WC gives delafossite AgAlO2 (R-3m) a calculated width of the largest electronic gap close to EF of 1.415 eV and a calculated gap between the highest occupied and lowest unoccupied levels of 1.415 eV. Experiment gives it a band gap of 3.2 eV (3-layer polytype, powder, diffuse reflectance).

HSE predicts that a neutral Ni vacancy (next to 3 Hf, 4 Si and 1 Ti) in HfTiNi2Si2 (R3m) (24-atom cell) has a calculated width of the largest electronic gap close to EF of 0.372 eV and a calculated gap between the highest occupied and lowest unoccupied levels of 0.372 eV.

DD-r²SCANH predicts that a neutral O vacancy (3-fold site) in CaTiO3 (Imma) (40-atom cell) (remark: doubtful: the moment doesn't fit the electron count, so bands are partly filled on this k-mesh) has a calculated width of the largest electronic gap close to EF of 2.828 eV, a calculated gap between the highest occupied and lowest unoccupied levels of 0.000 eV, a total magnetic moment per cell of 1 Bohr magnetons and a largest single-site spin moment (m_max) of 0.087 Bohr magnetons. When undoped CaTiO3 (Pnma) is measured, the band gap is 3.24 eV (powder, diffuse reflectance).

HSE06+D3(BJ) gives Be substituting for Se (site 1 of 2) in GaSe (P-6m2) (1 in 16) a calculated width of the largest electronic gap close to EF of 0.602 eV and a calculated gap between the highest occupied and lowest unoccupied levels of 0.000 eV. Experimentally, GaSe (ε, P-6m2) has a band gap of 1.97 eV (single crystal, 300 K, indirect, extrapolated to zero pressure from high-pressure data, optical absorption).

PBE0 predicts that a neutral V_U center in Cs2UO4 (Cmmm) (28-atom simulation cell) (remark: doubtful) has a calculated width of the largest electronic gap close to EF of 2.126 eV.

r²SCAN+D3(BJ)-ATM predicts that Ag substituting for Sr in SrSnO3 (R-3c) (25% Ag) (remark: doubtful: the cells may differ in a second way, such as a distortion that only some of them made, so their differences needn't come from the stated change) has a calculated width of the largest electronic gap close to EF of 1.273 eV and a calculated gap between the highest occupied and lowest unoccupied levels of 0.669 eV. When undoped SrSnO3 (Pnma) is measured, the band gap is 3.9 eV (powder, 295 K, UV-Vis-NIR reflectance).

HSE predicts that a Sb_Mo center in HfMoO4 (I41/amd) (1-in-4 replacement) (remark: doubtful) has a calculated width of the largest electronic gap close to EF of 0.822 eV.

r²SCAN gives Al7PAs6 (Cm) a calculated width of the largest electronic gap close to EF of 1.796 eV and a calculated gap between the highest occupied and lowest unoccupied levels of 1.796 eV.

r²SCANh gives Sn3GeSi2N8 (R3m) a calculated width of the largest electronic gap close to EF of 2.406 eV and a calculated gap between the highest occupied and lowest unoccupied levels of 2.406 eV.

HSE predicts that a Sb_Te center (site 2 of 7) in Sn3Ge5SeTe7 (P1) (1-in-14 replacement) has a calculated width of the largest electronic gap close to EF of 0.332 eV and a calculated gap between the highest occupied and lowest unoccupied levels of 0.000 eV.

DD-RSH-CAM predicts that chalcopyrite AgGaSe2 has a calculated width of the largest electronic gap close to EF of 1.744 eV and a calculated gap between the highest occupied and lowest unoccupied levels of 1.744 eV. Experiment gives AgGaSe2 (I-42d) a band gap of 1.83 eV (direct).

GGA-PBEsol gives a S_N center (site 2 of 5) in CsSrN9 (C2/c) (1-in-36 replacement) (remark: doubtful) a calculated width of the largest electronic gap close to EF of 1.212 eV.

sX-LDA predicts that a neutral S interstitial in Rb2As2SSe3 (P1) (32-atom cell) has a calculated width of the largest electronic gap close to EF of 1.904 eV and a calculated gap between the highest occupied and lowest unoccupied levels of 1.904 eV.

GW (G₀W₀@r²SCAN) gives a Ge_Ta center in ZrTaN3 (Pnma) (1-in-8 replacement) a calculated width of the largest electronic gap close to EF of 0.234 eV and a calculated gap between the highest occupied and lowest unoccupied levels of 0.234 eV.

rVV10 gives a neutral In vacancy (site 2 of 6) in In6TeS2Se3 (Cm) (36-atom cell) a calculated width of the largest electronic gap close to EF of 0.416 eV and a calculated gap between the highest occupied and lowest unoccupied levels of 0.000 eV.

r²SCAN+rVV10 predicts that Pb substituting for Al in Ga5AlAs5Sb (Pm) (1 in 4) has a calculated width of the largest electronic gap close to EF of 0.348 eV and a calculated gap between the highest occupied and lowest unoccupied levels of 0.000 eV.